skutterudite CeFe₄P₁₂ by BEEF-vdW → local spin moment on Ce 0.00 μ_B
CeCu₂Si₂ in I4/mmm, #139 by OFR2 → local spin moment on Ce 0.00 μ_B [observed: ordered moment = 0.1 μB (ThCr2Si2 type, for Ce, incommensurate spin-density-wave order, neutron diffraction)]
CeNiC₂ in Amm2, #38 by LAK → local spin moment on Ce 0.87 μ_B [observed: ordered moment = 0.25 μB (orthorhombic CeNiC2 type, for Ce, neutron diffraction)]
CeMoO₄Cl in Pc, #7 by RPBE → local spin moment on Ce 0.91 μ_B, local spin moment on Mo 0.02 μ_B
cerium monosilicide in Pnma, #62 by rev-vdW-DF2 → local spin moment on Ce 0.65 μ_B
CeRhAs in Pnma, #62 by rev-vdW-DF2 → local spin moment on Ce 0.00 μ_B
cerium dialuminide in Fd3̄m, #227 by r²SCAN+rVV10 → local spin moment on Ce 0.92 μ_B [observed: ordered moment = 0.63 μB (for Ce, average ordered moment, modulated structure)]
skutterudite CeRu₄P₁₂ by LDA → local spin moment on Ce 0.00 μ_B
CeIn₃ in Pm3̄m, #221 by r2SCAN → local spin moment on Ce 0.98 μ_B [observed: ordered moment = 0.65 μB (AuCu3 type, for Ce)]
tetragonal cerium dicarbide in I4/mmm, #139 by vdW-DF3-opt2 → local spin moment on Ce 0.00 μ_B [observed: ordered moment = 1.74 μB (tetragonal, for Ce, 4.2 K)]
CeRhIn₅ in P4/mmm, #123 by B3LYP → local spin moment on Ce 1.00 μ_B [observed: ordered moment = 0.75 μB (for Ce)]
rock-salt cerium monosulfide by PBEsol → local spin moment on Ce 0.00 μ_B [observed: ordered moment = 0.57 μB (for Ce)]